Crystal, Space group, Case, Theory, Remark, Result, experiment
TaTiV2O8, Cm, -, DFT-HSE06, -, maximum atom-resolved spin moment 1.347 μB, -
SnReSrBaO6, P3m1, lattice fixed to that of BaSrMnSnO6, DFT-PBE, doubtful, maximum atom-resolved spin moment 2.276 μB, -
ZnMnSe2, Cm, -, DFT (LDA), -, maximum atom-resolved spin moment 4.432 μB, -
Ba4FeNiO8, Pc, +1.5% biaxial strain in the (001) plane, HSEsol, -, maximum atom-resolved spin moment 2.968 μB, -
V2BaNa2O7, Cmcm, -, PBE+U, -, maximum atom-resolved spin moment 0.000 μB, -
VTiO4, P2_1/m, -, PBE+U, -, maximum atom-resolved spin moment 1.005 μB, -
VNCl, Cmmm, -, DFT-HSE06, -, maximum atom-resolved spin moment 1.198 μB, -
calcite-type NiCO3, -, "+1% (0001) biaxial strain, out-of-plane dimension fixed", WC, -, maximum atom-resolved spin moment 1.552 μB, "NiCO3 (R-3c): ordered moment = 1.9 μB (for Ni, at 4.5 K, by neutron diffraction, on a powder)"
MnNaO2, P-1, -, DFT-PBE, -, maximum atom-resolved spin moment 3.063 μB, "ordered moment = 2.92 μB (for Mn, neutron powder diffraction)"
Ni3MnB2C2, P-6m2, -, DFT-PBEsol, doubtful, maximum atom-resolved spin moment 0.837 μB, -
MnMgOSe, Pm, (010) plane strained biaxially by -1%, DFT-PBE, -, maximum atom-resolved spin moment 3.891 μB; strain energy 1.548 meV atom⁻¹; mean in-plane stress σ∥ (positive = tensile) -1.624 GPa, -
VZnNiO4, Cmcm, -, PBE+U, -, maximum atom-resolved spin moment 1.790 μB, -
WV7CN5, Amm2, lattice fixed to that of Nb7WCN5, DFT-PBE, doubtful, maximum atom-resolved spin moment 0.785 μB, -
La2NiSiO6, P4/mmm, -, HSEsol, not the ground state, maximum atom-resolved spin moment 1.717 μB, -
VWS3Se, P3m1, +2% axial strain in the [11-20] direction, HSE03, -, maximum atom-resolved spin moment 1.011 μB, -
CrAsS4, -, "free-standing 2D crystal, biaxially strained in plane by +2.25%", HSEsol, not the ground state, maximum atom-resolved spin moment 3.091 μB, -
MnPSe3, R-3, at 8 GPa, LDA+SOC, -, maximum atom-resolved spin moment 3.778 μB, "MnPSe3 (R-3) at ambient pressure: ordered moment = 3.6 μB (for Mn, 1.5 K, neutron powder diffraction)"
InCuF4, R-3m, -, r2SCAN+rVV10, -, maximum atom-resolved spin moment 0.120 μB, -
K2NiF4, I4/mmm, +2.4% biaxial strain in the (001) plane, DFT-PBEsol, -, maximum atom-resolved spin moment 1.710 μB; strain energy 5.123 meV atom⁻¹; mean in-plane stress σ∥ (positive = tensile) 2.424 GPa, "unstrained K2NiF4 (K2NiF4 type, I4/mmm): ordered moment = 2 μB (for Ni)"
MnTiO3, R3c, "-2.25% biaxial strain in the (0001) plane, other dimensions held", DFT-r2SCAN, -, maximum atom-resolved spin moment 4.268 μB, "unstrained MnTiO3 (R3c): ordered moment = 3.9 μB (for Mn, 2 K, neutron diffraction)"
HgVLu, Fmm2, (010) plane strained biaxially by -1%, DFT-PBEsol, -, maximum atom-resolved spin moment 2.474 μB; strain energy 2.729 meV atom⁻¹; mean in-plane stress σ∥ (positive = tensile) -2.099 GPa, -
KLi2CrO3, Pnma, -, DFT-r2SCAN, -, maximum atom-resolved spin moment 2.880 μB, -
Ni3WLi2O8, P6_3mc, -, DFT-r2SCAN, -, maximum atom-resolved spin moment 1.190 μB, -
HCrO2, Pm, +2.4% uniaxial strain along [001], RPBE, -, maximum atom-resolved spin moment 2.731 μB, -